At the r²SCAN level, MnGe$_{3}$O$_{8}$ [Cmmm, #65] shows a density of 5.97 g/cm³, an energy above competing phases of 5 meV/atom and a cohesive energy of 4.99 eV/atom.
At the r²SCAN level, Cd$_{7}$Ga$_{3}$Sb$_{3}$S$_{7}$ [Pmm2, #25] shows a shear modulus of 21 GPa and a Young's modulus of 57 GPa.
According to r²SCAN, HfNbC [Pmn21] has a bulk modulus of 208 GPa.
At the r2SCAN, from the Fermi surface level, LuB3C [P4/mbm] shows a mean plasma frequency of 5.36 eV.
At the r²SCAN level, the (11-1) face of Sn$_{3}$W$_{2}$O$_{9}$ [P2$_{1}$/c, #14] shows a surface energy of 0.32 J/m2.
At the r²SCAN level, ZnAl$_{2}$TiN$_{4}$ [Pc, #7] shows an electronic permittivity of 5.59, a lowest optical vibration at Γ of 146 cm⁻¹, a highest vibration at Γ, with the longitudinal shift of 859 cm⁻¹ and a mean frequency of the polar vibrations of 478 cm⁻¹.
According to Boltzmann equation in r2SCAN, YAlTeO$_{6}$ [P-31c, #163] has a ratio of the best direction's lattice thermal conductivity to the worst's at 300 K by the Boltzmann equation in r2SCAN of 1.27, a lattice thermal conductivity in its worst direction at 300 K by the Boltzmann equation in r2SCAN of 9.92 W/(m K), a mean width of the phonons, as a share of their frequency, in r2SCAN at 300 K of 0.9 % and a mean lattice thermal conductivity at 300 K by the Boltzmann equation in r2SCAN of 11.73 W/(m K).
According to strained cells' levels (r2SCAN, without spin-orbit coupling), Ag2CuTaTe4 [P-42m] (temperature: 600, bands: hse06, carriers: holes, doping: 19) has a holes' deformation potential of 1.2 eV.
According to r2SCAN+U, Tm$_{3}$Ni$_{2}$TaO$_{9}$ [P2$_{1}$/c, #14] has an energy of formation of -3.15 eV/atom.
At the Boltzmann equation in r2SCAN+rVV10 level, antimony(III) selenide [P-3m1, #164] (temperature: 300) shows a mean width of the phonons, as a share of their frequency, in r2SCAN with dispersion forces at 300 K of 13.5 %.
According to r2SCAN+rVV10, CsGe [C2/c] has a volume of 39.3 Å³/atom. Experimentally, CsGe (P-43n) has a volume of 39.77 Å³/atom (296 K, diffraction).
According to r²SCAN, epsilon1-tricopper germanide [Pmmn, #59] has a volume of 12.4 Å³/atom.
According to GGA-PBEsol, the (11-20) face of C40 niobium disilicide has a surface energy of 2.37 J/m2.
At the r²SCAN level, Al$_{2}$WO$_{6}$ [P-31m, #162] shows a volume of 9.3 Å³/atom.
At the r²SCAN level, Hf$_{4}$NH$_{5}$ [R3m, #160] shows an energy of formation of -0.80 eV/atom.
At the r²SCAN level, MnAl$_{3}$N$_{4}$ [P-43m, #215] shows a shear modulus of 58 GPa and a Young's modulus of 158 GPa.